Calculated properties

α-quartz GeO₂ [P3₁21]
functional: PET-OMAD-S (machine-learned potential)
cell volume per atom: 13.6 Å^3/atom
experiment: volume = 13.53 Å³/atom (diffraction)